Computed values

NiPdTe (P4/nmm)
functional: r2SCAN+rVV10
calculated Eg: 0.00 eV

KIr4O8 (I4/m)
functional: DFT-PBEsol
formation energy: -0.89 eV/atom

VCrBO4 (Pnma)
functional: DFT (r2SCAN)
density ρ: 4.67 g/cm^3
decomposition energy ΔEd (compound minus competing phases): 32 meV per atom
atomization energy per atom: 6.13 eV/atom

chalcopyrite zinc germanium diphosphide (I-42d)
functional: hybrid DFT (HSE06)
calculated Eg: 1.89 eV
observed: band gap 2.05 eV (experimental pseudodirect gap quoted from Landolt-Börnstein)

NaRhF6 (I-4m2)
functional: DFT (r2SCAN)
calculated lowest direct bandgap: 0.53 eV

AuCuTe4 (P2/c)
functional: DFT (r2SCAN)
volume per atom: 27.6 A^3/atom

Si2B2O7 (C2)
functional: DFT-PBE
density ρ: 2.37 g/cm^3
decomposition energy ΔEd (compound minus competing phases): 15 meV per atom
atomization energy per atom: 6.53 eV/atom

AuMgLiC4 (C2)
functional: DFT (r2SCAN)
volume per atom: 16.2 A^3/atom

Al2CuSrSi (P4/nmm)
functional: DFT-PBE
volume per atom: 19.5 A^3/atom

OsMn2RaO6 (P1)
functional: DFT (r2SCAN)
maximum local moment m_max: 3.29 μ_B
μ_0M_s: 0.00 T

GaNb4Ti5 (R-3m)
functional: DFT-PBE
density ρ: 6.60 g/cm^3
decomposition energy ΔEd (compound minus competing phases): 85 meV per atom
atomization energy per atom: 5.74 eV/atom
density of states at the Fermi level: 1.44 per eV per atom

WICl (P-1), nonmagnetic calculation
functional: r2SCAN+rVV10
density ρ: 6.99 g/cm^3
atomization energy per atom: 4.28 eV/atom